First-principles data

Task: estimate the r2SCAN result for Ag5Te4 [Pmm2].
Answer: ΔEf -0.02 eV per atom

Q: What does r2SCAN give for CaSn₂(OH)₆ [R3̄, #148]?
A: The ΔEf is -1.43 eV per atom.

Task: estimate the r2SCAN result for β-Ag₃VO₄.
Answer: ΔEf -1.20 eV per atom

Task: estimate the r2SCAN+rVV10 result for Rb₂CdSnTe₄ [I4̄2m, #121].
Answer: ΔEf -0.80 eV per atom

Q: What does r2SCAN+rVV10 give for Rb₂Pd₃PtSe₆ [P3̄m1, #164]?
A: The ΔEf is -0.71 eV per atom.

Q: What does r2SCAN give for CaB2C14 [Imm2]?
A: The ΔEf is -0.07 eV per atom.

Task: estimate the r2SCAN+U result for K₃CuO₂ [Ibam, #72].
Answer: ΔEf -1.16 eV per atom

Q: What does r2SCAN give for GdFe₃O₆ [P2₁/c, #14]?
A: The ΔEf is -2.17 eV per atom.

Task: estimate the r2SCAN result for AlGe₂Si₂As [P3m1, #156].
Answer: ΔEf -0.15 eV per atom

Task: estimate the r2SCAN+U result for CaMn4O5 [C2/m].
Answer: ΔEf -2.22 eV per atom

Task: estimate the r2SCAN result for CsAsO₃ [P2₁/c, #14].
Answer: ΔEf -1.67 eV per atom

Q: What does PBEsol give for V₄C₃ [Cmmm, #65]?
A: The ΔEf is -0.57 eV per atom.

Q: What does r2SCAN give for LiCu₂Mn₆Te₉ [Pmmn, #59]?
A: The ΔEf is -0.46 eV per atom.

Q: What does rev-vdW-DF2 give for Sn₅Sb₂ [R3̄m, #166]?
A: The ΔEf is 0.04 eV per atom.

Q: What does r2SCAN give for C15 ZrMo2 [Fd-3m]?
A: The ΔEf is -0.13 eV per atom.
As measured, it has a formation enthalpy of -17.4 kJ/mol (powder, high-temperature direct synthesis calorimetry).

Q: What does r2SCAN+rVV10 give for KBa6Ag3Te14 [P63/mcm]?
A: The ΔEf is -1.21 eV per atom.

Task: estimate the HSE06 result for chalcopyrite AgAlS₂.
Answer: ΔEf -0.91 eV per atom

Q: What does HSE06+D3 give for ICl₃ [Pnma, #62]?
A: The ΔEf is -0.23 eV per atom.
Experiment gives ICl3 (P-1) a formation enthalpy of -21.8 kcal/mol (298 K).

Q: What does r2SCAN give for Mg₅Ga₆O₁₄ [P1̄, #2]?
A: The ΔEf is -2.44 eV per atom.

Q: What does r2SCAN give for Hf₂ZrN [Cmmm, #65]?
A: The ΔEf is -1.05 eV per atom.

Q: What does r2SCAN give for Re₃N [P6̄m2, #187]?
A: The ΔEf is -0.10 eV per atom.

Task: estimate the r2SCAN result for Ge₃SiO₈ [P4̄2₁m, #113].
Answer: ΔEf -2.06 eV per atom

Q: What does r2SCAN give for Hf₃ZrC₄ [Cmmm, #65]?
A: The ΔEf is -1.06 eV per atom.

Q: What does r2SCAN give for Cu₃TaTe₄ [P4̄3m, #215]?
A: The ΔEf is -0.33 eV per atom.

Q: What does r2SCAN give for CaPd₃B [Pm3̄m, #221]?
A: The ΔEf is -0.56 eV per atom.

Task: estimate the r2SCAN result for La₂InO₂ [I4/mmm, #139].
Answer: ΔEf -2.66 eV per atom

Task: estimate the HSE06+D3 result for SnSe [R3̄m, #166].
Answer: ΔEf -0.42 eV per atom
When SnSe (Pnma) is measured, the formation enthalpy is -21.7 kcal/mol, or -0.471 eV/atom (298 K, hot-zone calorimetry).

Task: estimate the r2SCAN result for TiNb2MoC4 [R-3m].
Answer: ΔEf -0.54 eV per atom

Q: What does HSE06 give for MgB₄ [Pnma, #62]?
A: The ΔEf is -0.15 eV per atom.
In experiments on MgB4 (Pnma), the formation enthalpy is -25.1 kcal/mol, or -0.218 eV/atom (298 K, high-temperature equilibrium).

Task: estimate the HSE06 result for SrTa₂N₄ [P6₃, #173].
Answer: ΔEf -1.17 eV per atom

Q: What does r2SCAN give for Ag₂MnTeO₆ [P3̄1c, #163]?
A: The ΔEf is -1.11 eV per atom.

Q: What does r2SCAN give for Ca₃Al₂Sb₄ [Pnnm, #58]?
A: The ΔEf is -0.85 eV per atom.